Calculated properties

formula & space group & system & theory & result & lab value \\
\hline
YGeSbO6 & P312 & - & r2SCAN & r2SCAN electronic dielectric constant 3.64 & - \\
KAlTe2 & I-42d & - & a calculation of effective masses (r2SCAN on HSE06's structure, without spin-orbit coupling) & smallest principal effective mass of holes 0.46 mₑ; hole effective mass in the heaviest direction 1.05 mₑ; splitting between the top two valence bands at the VBM 0.56 eV; minimum energy separation to the next conduction band for states near the CBM 0.47 eV; minimum vertical separation between the two highest valence bands near the VBM (r2SCAN) 0.48 eV & - \\
Lu4RuIr & P4/mmm & - & r2SCAN & magnetization M 0.00 μB/atom & - \\
AlB2-type uranium disilicide & - & - & r2SCAN, from the optical spectrum & Drude plasma frequency 3.87 eV & - \\
Nb2CN & R-3m & - & r2SCAN & formation energy -0.93 eV atom⁻¹ & - \\
orthorhombic-II zirconium oxide & - & temperature: 600 & Boltzmann equation in PET-MAD (on a structure that the potential relaxed and DFT didn't) & phonon mean-free-path at a normalised accumulated thermal conductivity of 0.5 at 600 K (Peierls–Boltzmann equation, ML interatomic potential) 2.4 nm & - \\
Na2PdH2 & I4/mmm & - & anisotropic Eliashberg theory in PBEsol & Tc (aniso. Eliashberg) 0.0 K & - \\
AgSbS2 (silver antimony sulfide) & C2/c & - & HSE06 & calculated band-gap energy 0.87 eV & AgSbS2 (miargyrite, monoclinic, Cc): band gap 1.72 eV (powder, diffuse reflectance spectroscopy) \\